Calculated properties

1. KNaTa2O6 (P4/mmm), -2.4% biaxial strain in the (110) plane: PBEsol calculated energy gap 2.08 eV
2. LaAg2 (P6/mmm, no. 191): PBE calculated energy gap 0.00 eV
3. InGaPAs (P3m1), -1.6% biaxial strain in the (0001) plane: HSE03 calculated energy gap 0.55 eV
4. GeBiSb3Te7 (P3m1, no. 156): PBE0@PBE (remark: doubtful: the step to a band edge, which was taken from another method's bands, may not hold here) calculated energy gap 0.77 eV
5. Y2Ni3AsCl (R3m), on the lattice of Y2Ni3PCl: PBE calculated energy gap 0.00 eV
6. zinc-blende AlP (F-43m, no. 216), -0.8% biaxial strain in the (111) plane: GW (G0W0@PBE) calculated energy gap 2.31 eV [observed: unstrained AlP (F-43m): band gap = 2.45 eV (300 K, indirect absorption edge)]
7. ordered AgIn0.5Ga0.5Te2 (Fmm2, no. 42), +3.6% uniaxial strain along [010]: LDA calculated energy gap 0.00 eV [observed: AgIn0.5Ga0.5Te2 (alloy, I-42d): band gap = 1.14 eV (film, optical absorption)]
8. ordered CdS0.6Se0.4 (R3m, no. 160): r2SCAN calculated energy gap 1.16 eV
9. LaYSc2O6 (P-3m1), -1.5% biaxial strain in the (0001) plane, other dimensions held: LAK calculated energy gap 3.82 eV
10. ordered ZnTe0.5S0.25Se0.25 (C2, no. 5), C2 order: mBJ calculated energy gap 2.22 eV
11. Li2SrGeS4 (I-42m, no. 121), +1.6% biaxial strain in the (001) plane, other dimensions held: PBE0@PBE calculated energy gap 3.88 eV [observed: unstrained Li2SrGeS4 (tetragonal, I-42m): band gap = 3.75 eV]
12. zinc-blende HgSe (F-43m, no. 216): BLYP+D3(BJ) calculated energy gap 0.00 eV [observed: band gap = 0.0 eV (zero-gap material)]
13. ordered Ga0.5Al0.5As (P3m1, no. 156), on the lattice of GaAlP2: PBE calculated energy gap 1.23 eV
14. ordered Cs0.25K0.75Cl (Pm-3m, no. 221), +1.6% biaxial strain in the (001) plane, other dimensions held: HSE06 calculated energy gap 5.71 eV
15. Zn3SeTe2 (Cmc21, no. 36), +4.5% biaxial strain in the (001) plane, other dimensions held: PBE+D3 calculated energy gap 0.81 eV
16. ordered PbS0.5Se0.25Te0.25 (R3m, no. 160), -1% biaxial strain in the (0001) plane: PBE calculated energy gap 0.41 eV